Calculated properties

Q: What does r²SCAN give for CuLa2LiO2S2 in P-4m2, no. 115 (+1.6% biaxial (100) strain at constant perpendicular cell length) (remark: without LO-TO splitting)?
A: The highest optical phonon frequency at Γ is 476 cm^-1.

Q: What does MACE-MPA-0 (machine-learned potential) give for AsCa4OSb in I4mm, no. 107?
A: The lowest q = 0 optical phonon frequency ν_opt (minus sign if imaginary) is 77.34 cm^-1.

Task: estimate the r2SCAN+D3(BJ)-ATM result for B2Ca2MgO6 in C2/m, no. 12 (remark: doubtful).
Answer: directional harmonic mean hole mass ⟨1/m_h*⟩⁻¹ 1.544 m0

Q: What does PBEsol give for Al3IrLa in I4mm, no. 107 (at the lattice parameters of LaIrGa3) (remark: without LO-TO splitting)?
A: The highest optical phonon frequency at Γ is 368 cm^-1.

Task: estimate the PET-MAD-S 1.6 (machine-learned potential) result for Zn4S2SeTe in P-4m2.
Answer: average volume per atom 22.5 Å³/atom

Q: What does LDA give for CdTe (biaxial ε_∥ = +2%, (110) plane)?
A: The E_strained − E_unstrained is 5.953 meV per atom and the average in-plane normal stress (+ tensile, − compressive) is 1.414 GPa.

Task: estimate the r²SCAN result for Ca3S8SnSr3 in R-3m, no. 166.
Answer: E_f -2.07 eV/atom

Task: estimate the PET-OMat-S (machine-learned potential) result for ordered Sc0.5In0.25Ga0.25N in R3m, no. 160.
Answer: direction-averaged lattice contribution to the thermal conductivity at room temperature 3.488 W m⁻¹ K⁻¹, lattice thermal conductivity perpendicular to the c axis at room temperature 4.160 W m⁻¹ K⁻¹, lattice thermal conductivity κ_L along c at room temperature 2.144 W m⁻¹ K⁻¹ and directionally averaged lattice thermal conductivity at room temperature without isotope scattering 3.491 W m⁻¹ K⁻¹

Q: What does HSE06 give for AgBiI6Li2 in R3, no. 146?
A: The computed minimum vertical band gap is 3.457 eV.

Task: estimate the r²SCAN result for PdAuAgIn in I-4m2 (-1.2% biaxial strain in the (100) plane).
Answer: unit-cell edge length c 7.702 Å, density 12.63 g/cm3, mean nearest-neighbour distance 2.835 Å, distance from gold to the closest atom in its first coordination shell 2.840 Å, maximum distance from Au to its first-shell neighbors 2.998 Å and strain perpendicular to the (100) plane 1.885 %

Experiment gives N2 (Pa-3) an optical gap of 8.5 eV (film, 6 K, VUV absorption).
Q: What does LDA give for N in Cmcm, no. 63 (+3% [010] uniaxial strain)?
A: The computed minimum vertical band gap is 7.132 eV.

Task: estimate the r²SCAN result for CGeSi2Sn2 in Cm, no. 8.
Answer: density 4.970 g/cm3, mean nearest-neighbour distance 2.166 Å, average distance d_avg from Ge to the 2 nearest atoms 2.224 Å and average distance d_avg from Sn to the 2 nearest atoms 2.569 Å

Task: estimate the HSE06 result for Ba3GeO in Imma, no. 74.
Answer: E_f -1.38 eV/atom

Task: estimate the PET-OMat-S (machine-learned potential) result for CoGe2IrLu in I-4m2, no. 119 (biaxial ε_∥ = +1.5%, (001) plane).
Answer: E_strained − E_unstrained 5.188 meV per atom and average in-plane normal stress (+ tensile, − compressive) 3.252 GPa

Task: estimate the TM result for NbAsS in Immm.
Answer: average volume per atom 17.2 Å³/atom

Q: What does HSE12s give for MoRu2Ni in P4/mmm (remark: without LO-TO splitting)?
A: The highest optical phonon frequency at Γ is 251 cm^-1.

Task: estimate the PBEsol result for BeBr3Rb in Cmc2_1, no. 36.
Answer: directional harmonic mean hole mass ⟨1/m_h*⟩⁻¹ 1.452 m0 and highest Gamma-point phonon wavenumber of the calculated cell 543.6 cm^-1

Q: What does PBEsol+DMFT give for NiRuW2 in Pmm2, no. 25?
A: The largest persistent d-electron local moment in the paramagnet is 0.088 μ_B, the maximum equal-time d-shell moment is 1.515 μ_B and the quasiparticle mass enhancement is 1.128.

Task: estimate the EAM (force field) result for Al2CuTi in P4/mmm, no. 123 (remark: doubtful: it relaxed to a cell whose proportions differ from the given one's by over 8%; without LO-TO splitting).
Answer: highest optical phonon frequency at Γ 301 cm^-1

Task: estimate the r²SCAN result for HgInSe in P-6m2, no. 187.
Answer: average volume per atom 32.9 Å³/atom

Q: What does r²SCAN give for AsBa2SnZn2 in P-6m2, no. 187 (at the lattice parameters of Ba2Au2SnAs)?
A: The mean nearest-neighbour distance is 2.978 Å and the mean distance d_avg of the 3 nearest atoms from the Zn site is 2.679 Å.

Task: estimate the r²SCAN result for Ba2AuP in R-3m.
Answer: effective mass of electrons 0.32 m0

Task: estimate the HSE06 result for Ir5Ni in P4/mmm, no. 123 (biaxial ε_∥ = +2%, (110) plane).
Answer: computed VBM–CBM gap 0.00 eV

Task: estimate the PBEsol result for ordered GeS0.2Se0.2Te0.6 in Cm, no. 8 (biaxial ε_∥ = +2%, (001) plane) (remark: without LO-TO splitting).
Answer: highest optical phonon frequency at Γ 238 cm^-1